Computed values

MACE-MPA-0 (machine-learned potential) gives InGa2AlP4 (indium gallium aluminum phosphide) (#12) (remark: without LO-TO splitting) a highest zone-center phonon of 277 cm⁻¹.
DFT (PBEsol) gives Ge3Si (P-4m2) (at 8 GPa) (remark: without LO-TO splitting) a highest zone-center phonon of 434 cm⁻¹.
DFT (PBEsol) predicts that ZrSnS2Se2 (#44) (remark: without LO-TO splitting) has a highest zone-center phonon of 321 cm⁻¹.
DFT (PBEsol) predicts that IrGe (iridium germanide) (#129) (remark: without LO-TO splitting) has a highest zone-center phonon of 221 cm⁻¹.
MACE-MPA-0 (machine-learned potential) gives KNaCdO2 (potassium sodium cadmium oxide) (#12) (lattice parameters set to RbNaCdO2 values) (remark: without LO-TO splitting) a highest zone-center phonon of 432 cm⁻¹.
DFT (PBEsol) predicts that Cs4AuHCl2 (#10) (uniaxially strained by +1% along [010]) (remark: without LO-TO splitting) has a highest zone-center phonon of 413 cm⁻¹.
DFT (PBEsol) predicts that CsScSe2 (cesium scandium selenide) (#15) (remark: without LO-TO splitting) has a highest zone-center phonon of 364 cm⁻¹.
DFT (PBEsol) gives HfAg2Au intermetallic (#139) (lattice parameters set to TiAg2Au values) (remark: without LO-TO splitting) a highest zone-center phonon of 196 cm⁻¹.
DFT (r2SCAN) gives LuNbO4 (F-43m) (remark: without LO-TO splitting) a highest zone-center phonon of 968 cm⁻¹.
DFT (PBEsol) predicts that Mg3Ca (Pm-3m) (on the lattice of Mg3Y) (remark: without LO-TO splitting) has a highest zone-center phonon of 246 cm⁻¹.
hybrid DFT (HSE06) predicts that CoAl3 intermetallic (#63) (remark: without LO-TO splitting) has a highest zone-center phonon of 434 cm⁻¹.
DFT (PBEsol) predicts that Ga4NAs2Sb (#121) (0.5 GPa) (remark: without LO-TO splitting) has a highest zone-center phonon of 527 cm⁻¹.
DFT (PBEsol) gives TiGaSi (titanium gallium silicide) (#63) (+2.4% isotropic strain within the (001) plane) (remark: without LO-TO splitting) a highest zone-center phonon of 397 cm⁻¹.
PET-OMat-S (machine-learned potential) predicts that B6AlP5As2 (R3m) (remark: without LO-TO splitting) has a highest zone-center phonon of 774 cm⁻¹.
PET-OMAD-S (machine-learned potential) predicts that HgGa4P4S (#160) (remark: without LO-TO splitting) has a highest zone-center phonon of 371 cm⁻¹.
rVV10 predicts that GaSiTe3 (C2/m) (remark: without LO-TO splitting) has a highest zone-center phonon of 438 cm⁻¹.
DFT (PBEsol) predicts that ScPd2Ag intermetallic (#123) (remark: without LO-TO splitting) has a highest zone-center phonon of 218 cm⁻¹.
SevenNet-l3i5 (machine-learned potential) predicts that CaMnF6 (calcium manganese fluoride) (#148) (uniaxially strained by -4.5% along [0001]) (remark: without LO-TO splitting) has a highest zone-center phonon of 597 cm⁻¹.
DFT (PBEsol) predicts that Mo3Rh2Co (P-6m2) (at 8 GPa) (remark: without LO-TO splitting) has a highest zone-center phonon of 260 cm⁻¹.
DFT (PBEsol) predicts that Nb3WO8 (niobium tungsten oxide) (#221) (remark: without LO-TO splitting) has a highest zone-center phonon of 552 cm⁻¹.
DFT (r2SCAN) gives VAu4 (I4/mmm) (-3% biaxial strain in the (001) plane) (remark: without LO-TO splitting) a highest zone-center phonon of 248 cm⁻¹.
DFT (r2SCAN) predicts that Ga2AlN3 (P3m1) (at 5 GPa) (remark: without LO-TO splitting) has a highest zone-center phonon of 790 cm⁻¹.
DFT (PBEsol) gives La4SnSe3 (lanthanum tin selenide) (#139) (+1.6% uniaxial deformation along [100], cell otherwise fixed) (remark: without LO-TO splitting) a highest zone-center phonon of 179 cm⁻¹.
r²SCAN+D3(BJ) gives Zn2SnSiN4 (#82) (remark: without LO-TO splitting) a highest zone-center phonon of 807 cm⁻¹.
HSEsol gives Rb4Sr4AsPBi2 (#107) (remark: without LO-TO splitting) a highest zone-center phonon of 193 cm⁻¹.
PET-OMat-S (machine-learned potential) gives MgLaZn2In intermetallic (#119) (remark: without LO-TO splitting) a highest zone-center phonon of 227 cm⁻¹.
hybrid DFT (HSE06) gives Ta2MoNi intermetallic (#123) (remark: without LO-TO splitting) a highest zone-center phonon of 259 cm⁻¹.
DFT-LDA gives B1 calcium oxide (+1.6% uniaxial deformation along [110], cell otherwise fixed) (remark: without LO-TO splitting) a highest zone-center phonon of 294 cm⁻¹. Experimentally, unstrained CaO (Fm-3m) has a highest zone-centre phonon of 311 cm⁻¹.
MACE-MPA-0 (machine-learned potential) gives Zr2HfN3 (Immm) (remark: without LO-TO splitting) a highest zone-center phonon of 483 cm⁻¹.
DFT (r2SCAN) predicts that Ir2ZnGa intermetallic (#123) (remark: without LO-TO splitting) has a highest zone-center phonon of 250 cm⁻¹.
PET-OMAD-S (machine-learned potential) predicts that GaAl5N4P2 (#156) (remark: without LO-TO splitting) has a highest zone-center phonon of 726 cm⁻¹.
DFT (PBEsol) predicts that MnFeCoSn (Pmmm) (remark: without LO-TO splitting) has a highest zone-center phonon of 273 cm⁻¹.